formula	space group	case	experimental value	method	remark	result
Ag2ZnSiS4	I-4	-0.8% uniaxial strain along [110]	-	HSE06	-	volume per atom 21 A^3/atom
Zn6TiO8	Fm-3m, No. 225	-	-	rigid-ion Morse (force field)	without LO-TO splitting	highest phonon wavenumber at q = 0 (without LO–TO splitting) 808 cm-1
Na4H2O2BrCl	Pm, No. 6	-	-	AM05	-	mean electronic dielectric constant ε∞ 2.576; static refractive index n(0) averaged over directions 1.605
Ba2Bi3	Immm, No. 71	biaxially strained by +2% in the (001) plane, cell otherwise fixed	unstrained Ba2Bi3 (Immm): band gap = 0 eV (a metal, no gap)	HSE06	-	computed band-gap energy 0.0 eV
NbZrGe2As2	P4mm	-	-	PBEsol	-	volume per atom 17 A^3/atom
CsRb2SbF6	R3, No. 146	-	-	DD-r2SCANH	-	computed band-gap energy 8.2 eV
Ti2RhC	P63/mmc, No. 194	-	-	LDA	-	ΔHf -0.8 eV/atom
CsRbMg2As2	P4mm, No. 99	-	-	vdW-DF3-opt1	without LO-TO splitting	highest phonon wavenumber at q = 0 (without LO–TO splitting) 286 cm-1
Ca4N2HBr	R-3m	-	-	r2SCAN	-	min. optical phonon freq. at Γ (imag. as negative) 66.53 cm-1; mean electronic dielectric constant ε∞ 4.696; static refractive index n(0) averaged over directions 2.167; birefringence (ne − no) -0.030
Zr2WMo3	R-3m, No. 166	-	-	PET-OMat-S (machine-learned potential)	-	Voigt–Reuss–Hill shear modulus 61.23 GPa; Young's modulus (Voigt–Reuss–Hill average) 165.6 GPa; elastic modulus C11 269.5 GPa; elastic modulus C12 145.3 GPa; elastic modulus C13 140.8 GPa; elastic modulus C33 287.7 GPa
L12 Ni3In	-	+2% [110] uniaxial strain	-	PBEsol+DMFT	-	maximum long-time d-shell magnetic moment in the paramagnetic phase 0.224 μ_B; maximum instantaneous local moment of a d shell 1.005 μ_B; effective mass enhancement 1.925
MgAg2SiS4	I-4, No. 82	-	-	BEEF-vdW	-	volume per atom 23 A^3/atom
LaAgCdSb2	P3m1, No. 156	pressure: 3 GPa	-	PBEsol	-	min. optical phonon freq. at Γ (imag. as negative) 46.32 cm-1
pyrochlore La2Hf2O7	Fd-3m	-	-	PBEsol	-	volume per atom 14 A^3/atom
Sc3Sb2S	P-3m1, No. 164	-	-	r2SCAN	-	basal-plane resistivity due to electron-phonon scattering at 300 K 33.88 μΩ-cm; ρph(300 K) along c 74.21 μΩ-cm; electron-phonon coupling parameter 0.311; electron MFP at 300 K 6.417 nm
Mg5NbO6	C2/m	-	-	PBEsol	doubtful: a missing or small moment may come from starting with too little spin, or none; without LO-TO splitting	highest phonon wavenumber at q = 0 (without LO–TO splitting) 563 cm-1